Computed values

When GeTeSe (P-3m1) is calculated with HSE06, the calculated electronic band gap is 0.0 eV.
When Ca3Sr3As4Sb2 (P-62m) is calculated with MS-B86bl, the mean atomic volume is 32 Å^3/atom.
We ran r2SCAN on ilmenite-type ZnGeO3 (R-3) (+2.25% shear strain between [0001] and [1-100]) and found that its average electron effective mass is 0.25 mₑ.
When Co3Pt2PdNi2 (Pmmm) (+2.4% uniaxial strain along [001]) is calculated with r2SCAN, the lattice parameter a is 3.603 angstrom, the unit-cell parameter b is 3.678 angstrom, the length of lattice vector c is 7.693 angstrom, the density is 12.88 g/cm³, the average nearest-neighbor distance is 2.574 angstrom and the distance from platinum to the closest atom in its first coordination shell is 2.572 angstrom.
We ran evGW@r2SCAN on m-ZrO2 (shear strain of +1.5% between the [010] and [100] directions) and found that its calculated electronic band gap is 5.9 eV. Experimentally, unstrained ZrO2 (P21/c) has a band gap of 5.5 eV.
When Sc6ZrTa (Pmm2) is calculated with PBEsol, the formation energy per atom is 0.1 eV per atom.
When Zr5C4O (R-3m) is calculated with PBEsol, the calculated electronic band gap is 0.0 eV.
When Co3MoSi4 (R3) (under biaxial strain of +1% in the (0001) plane) is calculated with GFN1-xTB (tight binding), the strain energy is 1.094 meV atom⁻¹ and the average in-plane stress (σxx + σyy)/2 (tensile > 0) is 1.423 GPa.